DFT results

optB86b-vdW predicts that TaMo₂SbS₆ [No. 12] has a volume of 20 Å³/atom.
DFT-r2SCAN gives NiPtZn₂ [No. 123] a magnetic moment of 0.0 μB/atom.
DFT-PBE gives LuSeCl [No. 11] a density of 4.75 g/cm³, an energy above competing phases of 73 meV/atom and a cohesive energy of 4.69 eV/atom.
DFT-r2SCAN predicts that YbInGa [No. 186] has a density of 8.55 g/cm³, an energy above competing phases of 26 meV/atom, a cohesive energy of 3.02 eV/atom and a states at Fermi level of 0.29 per eV per atom.
DFT-HSE06 predicts that BiSCl [No. 62] has a theoretical band gap of 2.7 eV. As measured, it has a band gap of 1.9 eV (powder).
DFT-HSE06 gives Cs₂AgAuCl₆ [No. 139] a theoretical band gap of 1.0 eV.
DFT-r2SCAN gives Ce₃ThN₄Te₂ [No. 99] a density of 7.65 g/cm³, an energy above competing phases of 4 meV/atom and a cohesive energy of 6.02 eV/atom.
DFT-r2SCAN predicts that AcTe [P63/mmc] has a density of 7.73 g/cm³, an energy above competing phases of 24 meV/atom, a cohesive energy of 4.63 eV/atom and a states at Fermi level of 0.39 per eV per atom.
r²SCAN, from the optical spectrum gives AuGa [No. 198] a plasma energy of the free electrons of 8.29 eV.
DFT-r2SCAN gives SrAuGe [No. 187] a phonon-limited resistivity at 300 K along the best direction of 24.29 μΩ cm.
DFT-r2SCAN gives Mg2IrH3 [Cmmm] a formation energy of -0.4 eV/atom.
DFT-r2SCAN predicts that NaPtH [No. 123] has a magnetic moment of 0.0 μB/atom.
DFT-HSE06 gives Mg4P2Te [I-4m2] a magnetic moment of 0.0 μB/atom.
DFT-r2SCAN predicts that SrNi₂Ge [No. 194] has a volume of 19 Å³/atom.
r²SCAN+rVV10, averaged at 300 K gives ZnBe2I4Cl2 [Ibam] a mean hole mass of 1.48 mₑ.
DFT-r2SCAN predicts that Au₂CuAl [No. 225] has a density of 13.31 g/cm³, an energy above competing phases of -19 meV/atom, a cohesive energy of 3.84 eV/atom and a states at Fermi level of 0.25 per eV per atom.
DFT-r2SCAN predicts that La₂YbTh [No. 123] has a volume of 35 Å³/atom.
DFT-r2SCAN gives SrAgBi₂O₆ [No. 65] a formation energy of -1.3 eV/atom.
DFT-r2SCAN predicts that Li₁₂In₄AsP₇ [No. 5] has a volume of 18 Å³/atom.
DFT-r2SCAN gives LiPbSCl [No. 123] an electronic permittivity of 8.08, a lowest optical vibration of -137 cm⁻¹ and a highest vibration at Γ, with the longitudinal shift of 278 cm⁻¹.
r²SCAN+rVV10 predicts that Li3NbOCl5 [P2/m] has a theoretical band gap of 1.0 eV.
DFT-HSE06 gives Cs₂In₂(Te₄O₁₀)(TeO₃)₂ [No. 2] a theoretical band gap of 4.4 eV.
DFT-r2SCAN gives CaSn₂N₂ [No. 164] an electron effective mass of 0.87 m_e.
r²SCAN+rVV10 gives SnIr₂Se₃ [No. 6] a density of 10.30 g/cm³, an energy above competing phases of 26 meV/atom, a cohesive energy of 4.84 eV/atom and a states at Fermi level of 0.38 per eV per atom.
DFT-r2SCAN gives CsNaCdO2 [I-4m2] a density of 5.11 g/cm³ and a cohesive energy of 2.96 eV/atom.
r²SCAN+rVV10 gives PbBrCl₃ [No. 14] a lowest optical vibration at Γ of 16 cm⁻¹ and a highest vibration at Γ, with the longitudinal shift of 314 cm⁻¹.
r²SCAN+rVV10 gives Tl2BaBr4 [Pmmn] a formation energy of -1.6 eV/atom.
DD-r²SCANH with spin-orbit coupling gives AgCdTaS₄ [No. 23] an excess of the least direct gap over the band gap by DD-r2SCANH of 0.29 eV.
r²SCAN+rVV10 gives CsScIn4Te8 [C2/m] a formation energy of -0.7 eV/atom.
r²SCAN+rVV10, at 300 K with vibrations predicts that KNaTe [P4/nmm] has a volume at 300 K with vibrations by r2SCAN of 35.15 Å³ per atom. In the lab, KNaTe (Pnma) shows a volume of 33.78 Å³/atom (diffraction).
r²SCAN with independent particles and r²SCAN's gap, where absorption reaches 1 per μm gives BaZnAsH [No. 129] a photon energy at which absorption reaches 1 per μm of 1.92 eV.
DFT-r2SCAN predicts that RbCaRhH₆ [No. 160] has a volume of 15 Å³/atom.